First-principles data

We ran HSE06@PBE on magnesium metagermanate ilmenite and found that its calculated direct gap Eg,dir is 5.827 eV. In the lab, MgGeO3 (Pbca) shows an optical gap of 5.68 eV (polycrystal, 295 K, diffuse reflectance).
We ran WC on CuIn₂ in P3̄m1, no. 164 (remark: doubtful) and found that its ⟨vF⟩ is 10.61 10⁵ m/s.